Calculated properties

Q: What does PBEsol give for PtCuNi2 (space group #123)?
A: The atomic volume is 11.9 Å3/atom.

Measurements on Au3In (Pmmn) find a volume of 17.98 Å³/atom (diffraction).
Q: What does r2SCAN give for ε-Au3In?
A: The atomic volume is 18.4 Å3/atom.

Task: estimate the HISS result for CdAl4P4Te (space group #160) (-1% uniaxial strain along [11-20]).
Answer: atomic volume 22.4 Å3/atom

Q: What does HSE06+D3 give for C2H6Zn (space group #14) (at 1 GPa)?
A: The atomic volume is 9.0 Å3/atom.

Q: What does vdW-DF-cx give for SnW4S3Se7 (space group P3m1)?
A: The atomic volume is 20.2 Å3/atom.

Q: What does PBEsol give for NiAg4Al5 (space group #123)?
A: The atomic volume is 15.2 Å3/atom.

Q: What does PBEsol give for IrAgTe4 (space group #10) (at 1 GPa)?
A: The atomic volume is 25.0 Å3/atom.

Task: estimate the r2SCAN result for full-Heusler TaFe2Al (+0.8% biaxial strain in the (110) plane).
Answer: atomic volume 12.8 Å3/atom

Q: What does r2SCAN give for ordered Ba0.5Sr0.5CuZn (space group #164)?
A: The atomic volume is 24.9 Å3/atom.

Q: What does HSE06 give for Al3NbO7 (space group #63)?
A: The atomic volume is 12.4 Å3/atom.

Q: What does MACE-MPA-0 (machine-learned potential) give for YScIn2N4 (space group #12)?
A: The atomic volume is 13.1 Å3/atom.

Q: What does SevenNet-l3i5 (machine-learned potential) give for Al3PAs2 (space group #156)?
A: The atomic volume is 22.5 Å3/atom.

Q: What does r2SCAN-L give for Cu5Ge (space group R32) (+0.8% biaxial strain in the (0001) plane)?
A: The atomic volume is 12.5 Å3/atom.

Q: What does r2SCAN give for Mg2CoZn2In (space group C2/m)?
A: The atomic volume is 16.6 Å3/atom.

When HgS (F-43m) is measured, the volume is 25.05 Å³/atom (diffraction).
Task: estimate the PET-MAD-S 1.6 (machine-learned potential) result for mercury sulfide (space group #160).
Answer: atomic volume 26.2 Å3/atom

Measurements on KNbO3 (Amm2) find a volume of 12.94 Å³/atom (diffraction).
Task: estimate the r2SCAN+D3(BJ) result for orthorhombic perovskite potassium niobate.
Answer: atomic volume 12.9 Å3/atom

Q: What does PBEsol give for Mo2Sn3Sb (space group #42)?
A: The atomic volume is 20.3 Å3/atom.

Q: What does PBEsol give for TiMo5 (space group C2/m)?
A: The atomic volume is 15.3 Å3/atom.

Task: estimate the PET-OMAD-S (machine-learned potential) result for BeCdSi2P4 (space group #82).
Answer: atomic volume 18.6 Å3/atom

Task: estimate the TPSS result for Sr2AsBr (space group #166).
Answer: atomic volume 33.7 Å3/atom

Task: estimate the HSE06 result for CsAuF5 (space group #12).
Answer: atomic volume 19.7 Å3/atom

Task: estimate the r2SCAN result for Mg6GaAl (space group P4/mmm).
Answer: atomic volume 20.4 Å3/atom

Task: estimate the r2SCAN result for HfPdAgAl (space group F-43m) (at 5 GPa).
Answer: atomic volume 16.4 Å3/atom

Task: estimate the vdW-DF2 result for HgSnS2 (space group #123).
Answer: atomic volume 25.8 Å3/atom

Q: What does HSE06 give for Sc2PdZn (space group #123)?
A: The atomic volume is 18.4 Å3/atom.

Measurements on Ta (P-421m) find a volume of 18.44 Å³/atom (295 K, diffraction).
Q: What does HSE03 give for omega-tantalum?
A: The atomic volume is 18.5 Å3/atom.

Q: What does LAK give for LaIrZn (space group #187)?
A: The atomic volume is 23.1 Å3/atom.

Q: What does r2SCAN give for ordered Rb0.5K0.5HCl2 (space group #97)?
A: The atomic volume is 25.0 Å3/atom.

Q: What does GAM give for Sr2WO5 (space group #15) (+2.4% biaxial strain in the (001) plane)?
A: The atomic volume is 16.0 Å3/atom.

Q: What does HSEsol give for CrB-type YGe (space group Cmcm) (+1.6% biaxial strain in the (001) plane)?
A: The atomic volume is 22.6 Å3/atom.

As measured, TaPt3 (Pmmn) has a volume of 15.39 Å³/atom (diffraction).
Task: estimate the TM result for D022 TaPt3.
Answer: atomic volume 15.4 Å3/atom

Task: estimate the HSE06 result for GaAl3BAs5 (space group #160).
Answer: atomic volume 21.1 Å3/atom